Simulation summary

Boltzmann equation in r2SCAN run on Cu2InS3 [Cc], temperature: 300 (remark: without scattering by electrons; metallic, and in good metals electrons carry most of the heat; the lattice part leaves out scattering by electrons, so may be too high) finished: isotropic average of the lattice thermal conductivity at 300 K at the r2SCAN level = 12.78 W/mK, κ_lat along the lowest-conductivity axis (T = 300 K, BTE, r²SCAN) = 12.12 W/mK, κL anisotropy (max/min) at 300 K from the r²SCAN phonon BTE = 1.12
r2SCAN run on Cs2U3O14Te2 [P-1, triclinic] finished: G-modulus = 16 GPa, Young's modulus of elasticity = 39 GPa
strained cells' stresses (r2SCAN+rVV10) run on KSb3O4Cl2 [Amm2] finished: longitudinal modulus M passed to AMSET = 92 GPa
r2SCAN run on Zn16Cu7Zr6 [Fm-3m, cubic] finished: Ep,mid/Ep,max of the three principal plasma energies = 1, α_sol (flat surface) = 38 %, visible light transmittance of a film 200 nm thick = 0.00 %, localized surface plasmon resonance quality factor −ε1/ε2 at 555 nm = 0.21, reflectance at 555 nm = 57 %, reflectance difference between polarizations at 555 nm = 0 points
r2SCAN+rVV10 run on Ga2Mg2Se5 [P-3m1, trigonal] finished: BTE-calculated LTC along the a axis at 300 K using r2SCAN = 7.50 W/mK, κ_lat,b (300 K, BTE, r2SCAN) = 7.50 W/mK, κL,c(300 K) from DFT (r2SCAN) + phonon BTE = 1.00 W/mK, phonon MFP at 50% of cumulative κL at 300 K from the Boltzmann transport equation with r2SCAN = 31.3 nm, mean κ_lat at 300 K with no phonon–isotope scattering (r2SCAN phonon BTE) = 5.46 W/mK, r2SCAN BTE 4ph share of heat-carrying phonon scattering at T = 300 K = 8.3 %
r2SCAN run on GaZnAu5 [Cmcm, orthorhombic] finished: root mean square Fermi velocity = 10.19 10⁵ m/s, plasma frequency along the a axis = 7.05 eV, b-axis plasma energy ħω_p = 6.17 eV, ωp,c = 6.14 eV
r2SCAN run on Mn2CoAl [F-43m] finished: ρ = 6.54 g/cm3, E_compound − E_competing phases = 29 meV atom⁻¹, atomization energy per atom = 3.98 eV atom⁻¹, DOS at EF = 0.22 per eV per atom
r2SCAN run on Hf4MoN4 [I4/m], (001) surface finished: surface energy = 1.83 J m-2
HSE06 run on 3R-silver aluminium oxide finished: theoretical electronic band gap = 2.81 eV; vs observed: band gap = 3.2 eV (3-layer polytype, powder, diffuse reflectance)
r2SCAN run on AlTe (aluminium monotelluride) [R3m, rhombohedral] finished: r2SCAN electron-phonon coupling constant λ at a doping of 0.05 holes per atom = 0.212, logarithmic average frequency of the Eliashberg function α²F(ω) from r2SCAN with 0.05 doped holes per atom = 11.2 meV, r2SCAN superconducting transition temperature from anisotropic theory with 0.05 holes per atom = 0.0 K, superconducting critical temperature Tc at a hole concentration of 0.05 per atom in r2SCAN = 0.0 K
r2SCAN run on Hf3ZnN [Cmcm] finished: G-modulus = 104 GPa, Young's modulus of elasticity = 256 GPa
r2SCAN run on defect chalcopyrite manganese selenogallate(110) slab (remark: may be polar) finished: surface energy = 0.56 J m-2
phonons alone in r2SCAN, at 300 K run on PdSbTe [P2_13, cubic] finished: mean free path of conduction electrons at 300 K with the r2SCAN meta-GGA = 8.0 nm
r2SCAN+rVV10 run on CuIn5Te8 [C2] finished: K0 = 30 GPa
r2SCAN run on ZnSc2O4 [Fd-3m] finished: enthalpy of formation = -3.19 eV atom⁻¹
r2SCAN+rVV10 run on NdNiBi [F-43m] finished: ρ = 9.66 g/cm3, E_compound − E_competing phases = 64 meV atom⁻¹